DFT results

Compound  Space group  Method  Result  measured
Mo  Im-3m  DFT-LDA  atomic volume 15.1 A^3/atom  volume 15.58 Å³/atom (diffraction)
Ca8Bi3SbO2  Amm2  DFT (r2SCAN)  harmonic mean of the directional hole effective masses 0.242 m₀; mixing energy relative to Ca4Sb2O and Ca4Bi2O in the I4/mmm structure 0.170 meV/atom  -